Calculated properties

compound; symmetry; system; method; theoretical band gap E_g [eV]; expt.
BaHgSe2; Pmc2_1; -; HSE06 hybrid DFT; 1.62; band gap = 1.56 eV (optical diffuse reflectance spectroscopy)
monoclinic double perovskite NbO6Sr2Yb; -; -; HSE06 hybrid DFT; 4.94; -
Li2Mo2O5(SeO3)2; Pmn21; on the r2SCAN structure; PBE0; 4.46; -
Li2ZnSnSe4; Pc; on the r2SCAN structure; HISS; 2.96; band gap = 2.0 eV (powder, diffuse reflectance)
marcasite CrSb2; -; -; r2SCAN+D4; 0.00; band gap = 0.14 eV (orthorhombic marcasite, electrical resistivity)
KSb; P21/c; on the r2SCAN+rVV10 structure; HLE17; 1.02; band gap = 0.9 eV
CdCuO6Se2; P2_1/c; -; optB88-vdW; 0.90; -
Al2CuO4 spinel; -; -; r2SCAN0; 4.43; -
ZB InP; -; geometry from r2SCAN plus rVV10 nonlocal correlation; an optimally tuned hybrid with spin-orbit coupling; 1.39; band gap = 1.34 eV (298 K)
OsAl2; I4/mmm; -; r2SCAN0; 1.70; -
α-KNO3; Pnma; -; HSE06 hybrid DFT; 5.12; -
GdFe3(BO3)4; R32; on the r2SCAN+U structure; CAM-B3LYP; 6.94; -
type-a CuF3K; -; -; GGA-PBE; 0.48; -
CoLi3MnNiO6; C2; -; PBE0; 4.23; -
Br5Pb2Rb; I4/mcm; -; HSE06, corrected for spin-orbit coupling; 3.31; optical gap = 3.51 eV (tetragonal layered, powder, optical absorption spectroscopy)
CoSb3 skutterudite; -; -; optB86b-vdW; 0.17; band gap = 0.23 eV (skutterudite)
orthorhombic alpha-CCuNS; -; -; HSE06+D3; 3.74; CCuNS (phase not stated): band gap = 3.6 eV
CsGdCdSe3; Cmcm; -; revPBE; 1.40; band gap = 2.54 eV (single crystal, (001) face)
Cd12Ge17B8O58; P-4; -; HSEsol; 3.89; Cd12Ge17B8O58 (phase not stated): band gap = 4.27 eV (powder)
rock-salt RbCl; Fm-3m; on the r2SCAN+rVV10 structure; G0W0 from PBE; 8.00; band gap = 8.2 eV (NaCl type)
CaMgSi; Pnma; -; r2SCANh; 0.48; band gap = 0.26 eV (photoemission)
Br2Hg3Se2; C2/m; -; GGA-PBEsol; 1.28; band gap = 2.22 eV (direct)
rock-salt IRb; Fm-3m; geometry from r2SCAN plus rVV10 nonlocal correlation; HSE06 hybrid DFT; 4.90; band gap = 6.1 eV (rocksalt)
FeO; Fm-3m; DFT+U geometry obtained with the r2SCAN functional; HSE06 hybrid DFT; 2.22; -